First-principles data

mBJ gives ordered Mg0.25Cd0.25Zn0.5O (P1) a CBM effective mass of 0.38 m_e.
MACE-MPA-0 (machine-learned potential) gives Fe4Co3Pt (Cmmm) a lowest zone-centre optic mode frequency (negative when imaginary) of 100.0 cm^-1.
DFT (r2SCAN) gives C2TaTi (P4/mmm) (remark: without LO-TO splitting) an ω_max(Γ) of 626 cm^-1.
PET-OMat-S (machine-learned potential) predicts that Fe4Co3Ni (P4/mmm) (P4/mmm order with 33% unlike pairs) has a cell volume per atom of 11.5 Å^3/atom.
DFT (r2SCAN) predicts that cubic O3PbTi (Pm-3m) (at a pressure of 12 GPa) has a theoretical direct band gap of 1.882 eV.
DFT-PBEsol gives β-NaS (P63/mmc) (at 4 GPa) (remark: doubtful) a hole effective mass m_h* harmonically averaged over directions of 0.844 m_e.
PW91 predicts that MoNbRu6 (P4/mmm) has a DOS within ~0.2 eV of E_F of 1.080 states/eV per atom.
DFT-PBE predicts that SnC (P63mc) has a bulk modulus of 123 GPa.
rev-vdW-DF2 gives SnTiMoS6 (Cm) an enthalpy of formation of -0.86 eV/atom.
PBE+D3 gives B2NSb (Cmm2) a DOS within ~0.2 eV of E_F of 0.235 states/eV per atom and a mean magnitude of the group velocity on the Fermi surface of 6.533 10⁵ m/s.
DFT-PBE predicts that ordered InP0.5As0.5 (P-4m2) has a D_calc of 4.973 g/cm^3, a mean distance to the closest neighbouring atom of 2.615 Å, a unit-cell edge length a of 4.294 Å, a unit cell dimension c of 6.076 Å and a minimum distance from In to any other atom of 2.600 Å.
DFT-PBE predicts that ordered Ba0.5Sr0.5NbO3 (P4/mmm) has a DOS within ~0.2 eV of E_F of 0.255 states/eV per atom.
DFT-PBEsol gives Cu2IrTi (F-43m) a DOS within ~0.2 eV of E_F of 0.637 states/eV per atom and a mean magnitude of the group velocity on the Fermi surface of 3.932 10⁵ m/s.
rSCAN predicts that a 2D form of ordered W0.5Mo0.5S1.25Se0.75 (remark: doubtful) has a VBM depth below vacuum of 5.73 eV.
DFT (r2SCAN) gives WAsBr (P-6m2) a DOS within ~0.2 eV of E_F of 0.683 states/eV per atom.
DFT (r2SCAN) predicts that AgLiO (P4/mmm) (at 2.5 GPa) (remark: doubtful; without LO-TO splitting) has an ω_max(Γ) of 588 cm^-1.
DFT (LDA) gives PbHgTe2 (P3m1) (remark: without LO-TO splitting) an ω_max(Γ) of 142 cm^-1.
DFT-PBEsol predicts that CuGaO8W2 (P2) ((100) plane strained biaxially by -0.75%) has a unit-cell edge length a of 4.638 Å, a lattice parameter b of 5.594 Å, a unit cell dimension c of 4.901 Å, a D_calc of 8.215 g/cm^3, a mean distance to the closest neighbouring atom of 1.888 Å and a shortest Cu nearest-neighbour distance of 2.035 Å.
DFT (r2SCAN) predicts that NiAs-type CrTe (P63/mmc) has a magnetic moment per atom of 2.00 μ_B/atom. As measured, CrTe (P63/mmc) has a saturation moment per atom of 1.25 μB.
HSE06@PBE gives ordered SnS1.6Se0.4 (P3m1) a theoretical band gap of 1.38 eV. Experiment gives SnS1.6Se0.4 (alloy, P-3m1) a band gap of 1.9 eV (300 K, piezoreflectance).
DFT-PBE predicts that LiTaO3 (Cmcm) has a lowest zone-centre optic mode frequency (negative when imaginary) of 78.96 cm^-1, an average high-frequency dielectric constant of 3.201 and a n_∞ (orientational average) of 1.789. Experimentally, LiTaO3 (R3c) has an electronic permittivity of 4.73 (single crystal, at 500 nm, in the basal plane, square of index near 500 nm, not long-wavelength limit) and a refractive index of 2.1834 (single crystal, at 600 nm).
PET-OMAD-S+D3(BJ) (machine-learned potential) gives cinnabar-type HgSe a bulk modulus of 42 GPa. In experiments on HgSe (zinc blende, F-43m), the bulk modulus is 51.6 GPa (high-pressure elastic constant measurement).
optB88-vdW predicts that CNNbTa (P3m1) has a DOS within ~0.2 eV of E_F of 0.619 states/eV per atom.
r2SCAN+D3(BJ) gives ordered As2Se0.5S0.5 (Pc) (at a pressure of 3 GPa) a cell volume per atom of 20.1 Å^3/atom.
SevenNet-l3i5 (machine-learned potential) predicts that FePt5 (P-3m1) has a cell volume per atom of 14.8 Å^3/atom.
rev-vdW-DF2 predicts that OSZr (P3m1) has a lowest zone-centre optic mode frequency (negative when imaginary) of 205.3 cm^-1.
HSE06@PBE gives ClF2Na (R-3m) a theoretical direct band gap of 5.325 eV.
PET-OMat-S (machine-learned potential) gives Ca2O6PtV (C2/m) a lowest zone-centre optic mode frequency (negative when imaginary) of -80.34 cm^-1.
LDA (VWN) predicts that TaNbN2 (P-6) has a DOS within ~0.4 eV of E_F of 0.096 states/eV per atom.
PBE+U predicts that Fe2O4Pt (Imma) has a unit-cell edge length a of 6.041 Å, a lattice parameter b of 6.321 Å and a unit cell dimension c of 8.828 Å.
DFT-PBEsol gives Fe2PtMn9 (P4/mmm) a DOS within ~0.4 eV of E_F of 1.400 states/eV per atom.
DFT-PBE gives ordered Ta1.5Nb0.5O5 (Pmm2) (uniaxial [001] strain of +1.5%) a CBM effective mass of 0.60 m_e.